We ran r2SCAN on Li₂ZnGeTe₄ in I4̄, #82 and found that its volume is 30.0 Å³ per atom.

We ran EAM (force field) on Ta₂MoNi in P4/mmm, #123 and found that its elastic constant C44 is 86.25 GPa, its Poisson's ratio (Hill average) is 0.332, its longitudinal speed of sound in a polycrystal is 4.377 km/s, its transverse speed of sound in a polycrystal is 2.196 km/s and its elastic Debye temperature is 294.2 K.

We ran HSE03 on Au10ZnAg in C2/m and found that its calculated band gap is 0.00 eV.

When CdSiN₂ in I4̄2d, #122 is calculated with MACE-MPA-0+D3(BJ) (machine-learned potential), the highest zone-centre vibration of the computed cell is 854.0 cm⁻¹.

We ran PET-OMat-S (machine-learned potential) on BaSrZn₄ in Imm2, #44 (remark: doubtful: it relaxed to a cell whose proportions differ from the given one's by over 8%; without LO-TO splitting) and found that its highest zone-center phonon frequency is 133 cm⁻¹.

When SiO₂ in Cc, #9 is calculated with PET-OMAD-S (machine-learned potential), the volume is 15.4 Å³ per atom. In the lab, it shows a volume of 14.74 Å³/atom (diffraction).

We ran vdW-DF2 on TiSTe in C2/m and found that its lowest optical phonon at the zone centre (negative if imaginary) is -75.86 cm⁻¹.

We ran PBEsol on BaSrPd₂Ga₂Sn₄ in Amm2, #38 and found that its lowest optical phonon at the zone centre (negative if imaginary) is 61.61 cm⁻¹.

When LuMnNO in P4/mmm, #123 is calculated with PBEsol (remark: not the ground state; without LO-TO splitting), the highest zone-center phonon frequency is 536 cm⁻¹.

We ran r2SCAN+D3(BJ)-ATM on AgZnHgI₅ in P1, #1 and found that its hole mass (harmonic mean over directions) is 0.824 m_e.

We ran r2SCAN+D3(BJ) on SnGeSe4 in C2/m and found that its volume is 24.6 Å³ per atom.

When ZnCdSn₂P₃Sb in P1, #1 is calculated with r2SCAN, the density is 5.015 g/cm³, the mean distance to the nearest neighbour is 2.483 Å, the lattice constant a is 5.927 Å, the lattice constant b is 5.960 Å, the lattice constant c is 7.208 Å and the mean distance from the Cd site to its 4 nearest neighbours is 2.624 Å.

We ran MACE-MPA-0 (machine-learned potential) on D019 MoCo₃ in P6₃/mmc, #194 and found that its lowest optical phonon at the zone centre (negative if imaginary) is 131.2 cm⁻¹.

We ran SevenNet-l3i5 (machine-learned potential) on TiSiO₄ in F4̄3m, #216 and found that its shear modulus (Hill average) is 24.25 GPa, its Young's modulus (Hill average) is 67.55 GPa, its elastic constant C11 is 126.2 GPa, its elastic constant C12 is 94.51 GPa, its elastic constant C44 is 32.29 GPa and its Poisson's ratio (Hill average) is 0.393.

We ran optB88-vdW on Ga₄Pb in I4/m, #87 (remark: doubtful: the pseudopotential, basis or grid may have caused an error) and found that its lowest optical phonon at the zone centre (negative if imaginary) is 44.23 cm⁻¹.

When Rb₂PtSe₂ in Immm, #71 is calculated with r2SCAN, the volume is 29.5 Å³ per atom.